DFT results

Pb2ZrHfO6 in R3m; r²SCAN; computed energy band gap 3.5 eV
AgCuAl2 in P-6m2, no. 187; GGA-PBE; V/N 15 Å^3/atom
Mg5SnO6 in Cm, no. 8; SevenNet-0 (machine-learned potential); lowest optical phonon frequency at Γ (imaginary shown as negative) 79.03 cm⁻¹
cubic SrHfO3 in Pm-3m; GW (G0W0 from PBE); computed smallest direct gap 5.748 eV; vs experimental value: SrHfO3 (Pnma): band gap 6.1 eV (film, spectroscopic ellipsometry)
YScGa4N6 in Cm, -2.4% biaxial strain in the (001) plane; GGA-PBE; hole effective mass m_h* harmonically averaged over directions 1.380 m_e; elastic strain energy 13.88 meV per atom; average in-plane normal stress (+ tensile, − compressive) -6.920 GPa
SrCoSi2O6 in C2/c; PBE+U; computed gap between occupied and unoccupied bands at the sampled k-points (may overestimate the band gap, reported as 0 below 0.1 eV) 2.77 eV
Ni3PdInBi in P3m1, no. 156; GGA-PBEsol; ρ_0 × λ (∥ c) 16.53 10⁻¹⁶ Ω m²
GeSi3 in Cmcm, no. 63, +4.5% uniaxial strain along [001]; Tersoff (force field); elastic strain energy 18.22 meV per atom; applied uniaxial stress (σ > 0 for tension) 6.324 GPa
CuAu-ordered GaAlN2, -0.5% biaxial strain in the (110) plane; GGA-PBEsol; computed energy band gap 2.7 eV
cubic perovskite CsPbBr3; GW (G0W0 from PBE); computed energy band gap 2.6 eV
PbZnTe2 in P-4m2, no. 115; GGA-PBEsol; V/N 36 Å^3/atom
Ga2SeS, sheet; PBE+D3(BJ) (remark: doubtful); electron affinity (EA) 3.6 eV